* AuNbTa3 [Cm, No. 8]: MACE-MPA-0 (machine-learned potential) shear modulus (Hill average) 50.07 GPa, Young's modulus (Hill average) 137.6 GPa, highest zone-centre vibration of the computed cell 150.7 cm⁻¹, energy of mixing from Ta4Au and Nb4Au in the I4/m structure 2.051 meV/atom, Poisson's ratio (Hill average) 0.374, longitudinal speed of sound in a polycrystal 4.021 km/s
* Cs5HBr4 [C2/m, No. 12]: PBEsol static dielectric constant 7.0
* rhombohedral aluminum carbide, (10-10)-plane biaxial strain: -2%: PET-OMAD-S (machine-learned potential) volume 11.2 Å³ per atom [expt.: unstrained Al4C3 (R-3m): volume 11.42 Å³/atom (diffraction)]
* zinc-blende gallium nitride, (110)-plane biaxial strain: +3%: WC computed smallest direct gap 1.165 eV [expt.: unstrained GaN (zincblende, F-43m): band gap 3.3 eV (0 K, direct)]
* YWN3 [Pmc21]: r²SCAN static dielectric constant 23.0
* NiMo [P21/m, No. 11]: PET-OMat-S (machine-learned potential) formation energy -0.04 eV per atom
* Sc2RhZn [P4/mmm]: r²SCAN volume 17.5 Å³ per atom
* CdZnS2 [R3m]: PBEsol volume 21.9 Å³ per atom
* La2InSi [Fm-3m], on the lattice of La2InGa: PBEsol density of states within about 0.2 eV of the Fermi level 0.879 states/eV per atom, mean Fermi velocity 3.831 10⁵ m/s, Drude plasma energy (mean over directions) 4.123 eV, resistivity times mean free path, ρλ (mean over directions) 15.63 10⁻¹⁶ Ω m²
* ZnLa2Ca [P4/mmm, No. 123], (100)-plane biaxial strain: -1.6%: HSE06 computed band gap 0.00 eV
* CuNi [I41/amd, No. 141]: SevenNet-l3i5 (machine-learned potential) formation energy 0.02 eV per atom
* ZnZrMg [P4/nmm, No. 129], (001)-plane biaxial strain: +2.4%: PET-MAD-S 1.6 (machine-learned potential) volume 20.0 Å³ per atom